Simulation summary

* Pb6CdTe7 [I4/mmm], neutral Cd-on-Pb antisite (site 1 of 3), 28-atom cell, from the pure elements: PET-OMat-S (machine-learned potential) E_form 0.3 eV
* Mn2AuN [R-3m], neutral Mn vacancy, 28-atom cell: DFT-r2SCAN average nearest-neighbor outward relaxation at the defect site 0.156 Å, maximum atomic displacement in the host lattice 0.159 Å
* MgLa3Pt2AuIn2 [Amm2], (110) surface, 8.0 Å film: DFT-HSE06 calculated energy gap 0.0 eV
* WMoCr, (100) film, about 9 Å thick (on the ordered crystal's own axes), with Fe for the outermost Cr: DFT-r2SCAN (remark: doubtful) vacuum work function 3.9 eV
* NaNiO2 [Pmmn], (010) surface, 6.8 Å film: DFT-r2SCAN maximum atom-resolved spin moment 0.883 Bohr magnetons
* K2PdO2 [Cmc21], neutral vacant palladium site, 30-atom supercell: DFT-r2SCAN average nearest-neighbor outward relaxation at the defect site 0.301 Å, maximum atomic displacement in the host lattice 0.346 Å
* Ta2VC2 (11-20) surface [R-3m], thickness t = 9.2 Å: HISS+SOC (remark: doubtful: it includes the strain energy of another functional's geometry) surface energy 3.8 J/m²
* antimony thiophosphate (SbPS4) [C2221], (110)-oriented surface, thickness t = 5.4 Å: DFT-HSE06 electron affinity χ 3.3 eV
* HfTiSi [Pnma], neutral vacant silicon site, relative to the pure elements, supercell of 24 atoms: SevenNet-l3i5 (machine-learned potential) E_form 3.2 eV
* SrRuIrSi2 [I-4m2], Pt substituting for Ru, 1 in 5: r2SCAN+SOC density of states within about 0.4 eV of the Fermi energy 0.335 states/eV per atom
* Al4GaN3As2 [P1]: DFT (LDA) (remark: doubtful: it includes the strain energy of another functional's geometry) E_mix (ref. Ga5N3As2 and Al5N3As2, both C2) 17.69 meV atom⁻¹
* Cd2Mn3O8 (110) surface [C2/m], thickness t = 15.1 Å: DFT-PBEsol (remark: not the ground state) calculated energy gap 0.4 eV
* Y2IrIn [P4/mmm]: DFT-r2SCAN average electron speed at the Fermi level 5.567 10⁵ m/s
* Pt2PdGe4 [R-3m], (10-11) surface, 10.2 Å film: HISS vacuum work function 4.8 eV
* YFeGe2 [R-3m], (11-20) surface, 8.0 Å film: DFT-PBEsol (remark: not the ground state; doubtful) total magnetic moment per atom 0.2 μB per atom
* Hg2Zn2S3Se [Pm], neutral vacant sulfur site (site 2 of 3), 32-atom supercell: DFT-r2SCAN average nearest-neighbor outward relaxation at the defect site -0.046 Å, maximum atomic displacement in the host lattice 1.932 Å
* dolomite-type SrMgC2O6, germanium replacing carbon, substitution level 1/8: TASK calculated max. energy gap near E_F 5.457 eV, calculated E_gap (HOMO-LUMO) 5.457 eV
* Ba3Au2Zn2P4 [P-3m1]: DFT-PBEsol density of states within about 0.4 eV of the Fermi energy 0.202 states/eV per atom
* Ba3Ag2 [R-3], cesium replacing barium (14-fold site), substitution level 1/18: DFT-r2SCAN density of states within about 0.4 eV of the Fermi energy 0.965 states/eV per atom
* Ni6HfGe4 [P-6m2], gold replacing nickel (11-fold site), substitution level 1/18: DFT-r2SCAN substitution energy E_sub 1.2 eV
* Pd5Ni7, (100) film, about 12 Å thick ({10-12} on the underlying hexagonal axes), with Fe for the outermost Pd: DFT-r2SCAN density of states within about 0.2 eV of the Fermi energy 0.876 states/eV per atom, spin polarization ratio near the Fermi energy -70.10 %, maximum atom-resolved spin moment 3.256 Bohr magnetons
* YCu2Zn [Pnma]: DFT-HSE06 calculated energy gap 0.0 eV
* In3Al2N3As2 [Cm], neutral vacant indium site (site 2 of 3), 30-atom supercell: DFT-r2SCAN density of states within about 0.4 eV of the Fermi energy 0.284 states/eV per atom
* SnSi6C [P3m1], neutral vacant silicon site (site 2 of 6), 32-atom supercell: DFT-r2SCAN density of states within about 0.4 eV of the Fermi energy 0.190 states/eV per atom
* ScTe4 (100) surface [P4/mcc], thickness t = 12.6 Å: r2SCAN+SOC (remark: doubtful: it includes the strain energy of another functional's geometry) surface energy 0.2 J/m²
* BaAg3In4 [P4/mmm]: PBEsol+D3(BJ) (remark: doubtful: it includes the strain energy of another functional's geometry) enthalpy of formation -0.2 eV atom⁻¹
* Ca2Zn2CuAl [Cmcm]: PET-MAD-S 1.6 (machine-learned potential) transverse sound velocity v_t of the polycrystalline aggregate 2.919 km s⁻¹, Debye temperature (elastic) 359.1 K
* gold (Au) [C2/m]: DFT (LDA) mean atomic volume 17 Å3/atom; vs expt.: Au (Fm-3m): volume = 16.96 Å³/atom (diffraction)
* BaSrTe2 [R3m], (11-20) surface, 4.7 Å film: PBEsol+D3(BJ) (remark: doubtful: it includes the strain energy of another functional's geometry) surface energy 0.7 J/m²
* ScCoFeGe2 [I-4m2], Ni substituting for Fe, 1 in 5: DFT-HSE06 density of states within about 0.4 eV of the Fermi energy 0.309 states/eV per atom
* ZrMnPt2 [I4/mmm], neutral platinum on the zirconium site, 32-atom supercell: DFT-PBEsol density of states within about 0.4 eV of the Fermi energy 0.663 states/eV per atom, spin polarization ratio near the Fermi energy -38.98 %, total spin moment per cell 28.75 Bohr magnetons, maximum atom-resolved spin moment 3.608 Bohr magnetons
* PtAg5 [P-62m], (10-10) surface, 17.0 Å film: DFT-HSE06 (remark: doubtful: it includes the strain energy of another functional's geometry) surface energy 0.9 J/m²